{"compound": "intermetallic ErNi₅Sn", "space_group": "Pnma, #62", "method": "DFT-PBE", "volume [Å³ per atom]": 14}
{"compound": "Pd2SeS3", "space_group": "Pc", "method": "rev-vdW-DF2", "DOS within ~0.4 eV of EF [states/eV per atom]": 0.183}
{"compound": "ordered TiS₁.₇₅Se₀.₂₅", "space_group": "Pm, #6", "method": "PBE+D3(BJ)", "average Ti-site bond length (6 nearest neighbors) [Å]": 2.426}
{"compound": "hafnium monosilicide", "space_group": "P6₃/mmc, #194", "method": "PET-OMat-S (machine-learned potential)", "energy relative to the Pnma phase [meV per atom]": 661.8}
{"compound": "MgAu4Sn", "space_group": "F-43m", "method": "DFT-PBE", "DOS within ~0.2 eV of EF [states/eV per atom]": 0.364}
{"compound": "As2InB3N6", "space_group": "P3m1", "method": "DFT (LDA)", "theoretical band gap [eV]": 0.0}
{"compound": "SnGaSbTe4", "system": "sheet", "method": "SevenNet-0 (machine-learned potential)", "formation energy per atom [eV per atom]": -0.2}
{"compound": "enargite Cu₃AsS₄", "system": "+0.5% biaxial strain in the (001) plane", "method": "PBE+D3(BJ)", "volume [Å³ per atom]": 18, "lab value": "unstrained Cu3AsS4 (Pmn21): volume = 18.46 Å³/atom (diffraction)"}
{"compound": "potassium arsenide K₄As₃", "space_group": "Cmcm, #63", "method": "DFT-PBEsol", "DOS within ~0.4 eV of EF [states/eV per atom]": 0.278}
{"compound": "Hg3Zn3S5Te", "space_group": "P3m1", "method": "PET-OMAD-S (machine-learned potential)", "lowest zone-centre optic mode frequency (negative when imaginary) [cm-1]": 20.58}
{"compound": "magnesium silicon nitride", "space_group": "P3m1, #156", "method": "RPBE", "static k value": 10, "lab value": "MgSiN2 (Pna21): static permittivity = 9.5 (powder)"}
{"compound": "ordered Sn₀.₅Si₀.₅O₂", "space_group": "C222₁, #20", "system": "+0.8% uniaxial strain along [100]", "method": "HSE06@PBE", "theoretical band gap [eV]": 4.7}
{"compound": "ordered Cd₀.₁Zn₀.₉", "space_group": "Amm2, #38", "system": "-1.5% biaxial strain in the (001) plane", "method": "DFT-PBEsol", "⟨σ∥⟩ (tension positive) [GPa]": -0.805}
{"compound": "CuCoOSe", "space_group": "R3m", "system": "on the lattice of PdCoOSe", "method": "DFT-r2SCAN", "theoretical band gap [eV]": 0.6}
{"compound": "tin platinum selenide SnPtSe₄", "system": "freestanding sheet, +1% biaxial strain in its plane", "method": "DFT-r2SCAN", "lowest zone-centre optic mode frequency (negative when imaginary) [cm-1]": 83.28}
{"compound": "MoReS3Se", "system": "sheet, -0.75% uniaxial strain along a shortest lattice vector", "method": "DFT-r2SCAN", "theoretical band gap [eV]": 0.0}
{"compound": "intermetallic GdNi₉In₂", "space_group": "P4/mbm, #127", "method": "PBE+U", "a [Å]": 8.233, "c-axis lattice parameter [Å]": 4.846, "lab value": "a = 8.232, c = 4.834 Å (YNi9In2 type)"}
{"compound": "MgHfHg6", "space_group": "P-6m2", "system": "-1.5% uniaxial strain along [0001]", "method": "DFT-PBE", "volume [Å³ per atom]": 22}
{"compound": "Al₃PAs₂", "space_group": "P3m1, #156", "method": "DFT-PBE", "theoretical band gap [eV]": 1.4}
{"compound": "GeSi3", "space_group": "Imm2", "system": "+0.5% biaxial strain in the (010) plane", "method": "DFT (LDA)", "volume [Å³ per atom]": 20}
{"compound": "sodium cadmium sulfide Na₂Cd₃S₄", "space_group": "P4̄3m, #215", "method": "HSE06@PBE", "theoretical band gap [eV]": 2.3}
{"compound": "zinc tin oxide ZnSnO₂", "space_group": "I4mm, #107", "method": "DFT-PBE", "a [Å]": 3.835, "c-axis lattice parameter [Å]": 8.970, "density [g/cm^3]": 5.439, "avg. NN distance rNN [Å]": 2.114}
{"compound": "intermetallic Pt₃NiAl₂", "space_group": "Pmma, #51", "method": "DFT-PBE", "formation energy per atom [eV per atom]": -0.8}
{"compound": "strontium chromium cobalt phosphide SrCr₂Co₆P₅", "space_group": "Pmmn, #59", "method": "DFT-PBE", "net magnetization [Bohr magnetons per atom]": 0.1}
{"compound": "intermetallic CuZr", "space_group": "Cm, #8", "system": "+2.4% biaxial strain in the (100) plane, other dimensions held", "method": "DFT-PBEsol", "avg. NN distance rNN [Å]": 2.666, "shortest bond length from Cu to its first coordination sphere [Å]": 2.571, "maximum distance from Cu to its first-shell neighbors [Å]": 3.209}
{"compound": "Cs4NaLiSb2Cl12", "space_group": "I4/mmm", "system": "-3% uniaxial strain along [001], other dimensions held", "method": "HSE06@PBE", "theoretical band gap [eV]": 1.7}
{"compound": "TaOS", "space_group": "Pmn2₁, #31", "system": "on the lattice of TaOSe", "method": "DFT-PBEsol", "theoretical band gap [eV]": 0.0}
{"compound": "zirconium tantalum telluride ZrTaTe₄", "space_group": "P3̄m1, #164", "method": "rev-vdW-DF2", "volume [Å³ per atom]": 28}
{"compound": "SnMoSe4", "space_group": "P-3m1", "system": "at 3 GPa", "method": "DFT (LDA)", "DOS within ~0.4 eV of EF [states/eV per atom]": 0.297}
{"compound": "tungsten platinum sulfide W₃PtS₈", "space_group": "P6̄m2, #187", "method": "PBE+D3(BJ)", "DOS within ~0.4 eV of EF [states/eV per atom]": 0.247}
{"compound": "TaRu", "space_group": "P4/mmm", "system": "+1% biaxial strain in the (110) plane", "method": "DFT-PBEsol", "a [Å]": 3.017, "c-axis lattice parameter [Å]": 3.424, "density [g/cm^3]": 15.03, "avg. NN distance rNN [Å]": 2.717, "shortest bond length from Ru to its first coordination sphere [Å]": 2.717, "maximum distance from Ru to its first-shell neighbors [Å]": 3.424, "lab value": "unstrained TaRu (L1_0, P4/mmm): density = 14.83 g/cm³; unstrained TaRu (P4/mmm): a = 3.053, c = 3.389 Å (diffraction)"}
{"compound": "ordered Sn₀.₅Ge₀.₂₅Si₀.₂₅O₂", "space_group": "Pm, #6", "method": "DFT-PBE", "remark": "doubtful: it includes the strain energy of another functional's geometry", "formation energy per atom [eV per atom]": -1.8}